formula; symmetry; system; theory; remark; result; experiment
trigonal ordered Mg₀.₅Zn₀.₅O; P3m1; (11-20) slab, 9.9 Å thick; PBE+D3(BJ); doubtful: it includes the strain energy of another functional's geometry; surface energy 1.39 J/m2; -
W; Im-3m; (110) surface, 8.9 Å film; revPBE; -; density of states N(E) averaged over approximately EF ± 0.2 eV 0.711 states/eV per atom; -
tetragonal As4 Be2 Ge1 Si1; I-4; neutral arsenic vacancy, 32 atoms/cell; PBEsol; doubtful: the moment doesn't fit the electron count, so bands are partly filled on this k-mesh; "total magnetic moment per cell 0.792 Bohr magnetons; maximum site-projected spin moment 0.112 Bohr magnetons"; -
orthorhombic Al2 As2 In3 Sb3; Imm2; -; PET-MAD-S 1.6 (machine-learned potential); -; E_form -0.31 eV atom⁻¹; -
NiFe; P4mm; -; EAM (force field); -; volume 11.3 Å3/atom; NiFe (P4/mmm): volume 11.49 Å³/atom (diffraction)
monoclinic Au1 In4; C2/m; -; rSCAN; -; density of states N(E) averaged over approximately EF ± 0.2 eV 0.373 states/eV per atom; -
monoclinic ordered Mg₀.₆Zn₀.₄O; C2/m; (100) slab, 13.1 Å thick; SevenNet-0 (machine-learned potential); -; surface energy 2.23 J/m2; -
rhombohedral Bi3 Se4; R-3m; arsenic dopant on a bismuth site (site 1 of 2), on 1 of 12 sublattice sites; PBE+D3; doubtful: it includes the strain energy of another functional's geometry; substitutional energy 0.80 eV; -
C49-TiSi₂; -; (001) slab, 7.1 Å thick; PBEsol; -; density of states N(E) averaged over approximately EF ± 0.2 eV 0.458 states/eV per atom; -
orthorhombic Al2 N6 Sc3 Y1; Pmm2; -; SCAN; -; computed band-gap energy 0.89 eV; -
tetragonal S2 Sn1; I-42d; (110) slab, 6.1 Å thick; HSE06@PBE; -; E_vac − E_CBM 5.14 eV; S2 Sn1 (P-3m1): electron affinity 4.16 eV (single crystal, 300 K, slight surface contamination, possible band bending, XPS and IPES)
orthorhombic Mo1 O2 S2 W1; Cmmm; -; PBE; doubtful: it includes the strain energy of another functional's geometry; energy of mixing ΔE_mix (reference states: WMoO₄ and WMoS₄, both in space group Cmmm) 131.4 meV atom⁻¹; -
orthorhombic La1 Nd1 O7 Zr2; Imma; -; MACE-MPA-0 (machine-learned potential); -; E_form -3.61 eV atom⁻¹; -
monoclinic Co1 Ni1 Se4; P2/m; -; PET-OMat-S (machine-learned potential); -; lowest zone-centre optic mode frequency (negative when imaginary) 98.60 cm⁻¹; -
tetragonal ordered HgS₀.₅Te₀.₅; P-4m2; arsenic dopant on a sulfur site, doped at 1 in 8, biaxially strained by -0.5% in the (001) plane; MACE-MPA-0+D3(BJ) (machine-learned potential); -; substitutional energy 0.92 eV; -
hexagonal C2 Hg1 Pb1 Ti4; P-6m2; (11-20) slab, 6.3 Å thick; PBEsol; -; "mean NN distance 2.243 Å; distance between the top and bottom atomic planes of the slab 5.259 Å; smallest interatomic separation 1.971 Å"; -
monoclinic Hf1 S4 V1; P2/m; -; PBE+D3(BJ); -; "density of states N(E) averaged over approximately EF ± 0.2 eV 0.462 states/eV per atom; degree of spin polarisation around EF 87.24 %; maximum site-projected spin moment 1.022 Bohr magnetons"; -
InSe; Pnnm; -; PBEsol; -; E_form -0.47 eV atom⁻¹; InSe (phase not stated): formation enthalpy -28.2 kcal/mol (298 K, combustion calorimetry)
Fe2AsI; P4mm; Sn substituting for As, 12.5% Sn; rev-vdW-DF2; -; "density of states N(E) averaged over approximately EF ± 0.4 eV 0.702 states/eV per atom; degree of spin polarisation around EF -7.71 %; total magnetic moment per cell 36.54 Bohr magnetons; maximum site-projected spin moment 2.304 Bohr magnetons"; -
hexagonal Bi1 Hg2 K2 Sb1; P-6m2; neutral mercury on the bismuth site, 24 atoms/cell; PBEsol; doubtful; "total magnetic moment per cell 0.333 Bohr magnetons; maximum site-projected spin moment 0.022 Bohr magnetons"; -
monoclinic ordered Hf₀.₂₅Ti₀.₇₅O₂; Pm; -; HSE06; -; "computed maximum gap around the Fermi energy 4.414 eV; computed energy separation between the highest filled and lowest empty states 4.414 eV"; -
tetragonal Cd2 Te3 Zn1; I-4m2; -; HSE06; -; computed smallest valence-to-conduction band gap at the same k-point 1.743 eV; -
delafossite CuInO₂; R-3m; neutral indium on the copper site, 28 atoms/cell; PBEsol; -; computed energy separation between the highest filled and lowest empty states 0.172 eV; -
tetragonal ordered AlP₀.₈As₀.₂; I-4; (100) slab, 8.7 Å thick; PBEsol; -; E_vac − E_CBM 4.73 eV; -
Ti4Al2CN; P-3m1; (10-10) surface, 10.4 Å film; PBE; -; E_vac − EF 3.47 eV; -
orthorhombic Co3 Ni2 Y1; Cmmm; -; MACE-MPA-0 (machine-learned potential); -; "Hill-averaged shear modulus GH 60.30 GPa; Hill-averaged Young's modulus 158.5 GPa; frequency of the highest optical mode at Γ in the computed cell 269.2 cm⁻¹; Poisson's ratio (Hill) 0.314; vL (polycrystal) 5.385 km/s; S-wave velocity of the polycrystalline material 2.804 km/s"; -
PtCo2Si6; Immm; (001) surface, 11.5 Å film; PBE; -; "mean NN distance 2.313 Å; distance between the top and bottom atomic planes of the slab 9.638 Å; smallest interatomic separation 2.256 Å"; -
hexagonal C1 Nb2 O1; P-6m2; neutral oxygen self-interstitial, 36-atom cell, μi = μi(pure element); PBE; -; energy of formation -0.79 eV; -
trigonal Au1 Cu1 Sn2; P3m1; -; WC; doubtful; density of states N(E) averaged over approximately EF ± 0.4 eV 0.322 states/eV per atom; -
tetragonal Hf1 O8 Si2 Zr1; I-4; indium dopant on a silicon site (site 1 of 2), on 1 of 4 sublattice sites; RPBE; doubtful: it includes the strain energy of another functional's geometry; substitutional energy 5.92 eV; -
trigonal Au2 Cu1; P-3m1; (0001) slab, 20.1 Å thick; PBE; -; surface energy 0.55 J/m2; -
orthorhombic ordered Sn₀.₂₅Ge₀.₇₅; Pmn2₁; boron dopant on a germanium site (next to 4 Ge), doped with 16.7% boron; LDA; -; "lattice constant a 3.770 Å; b-axis length 7.988 Å; lattice parameter c 5.783 Å; ⟨dNN⟩ (dopant site, 4-fold coordination) 2.110 Å; volumetric strain based on volume per atom -12.50 %"; -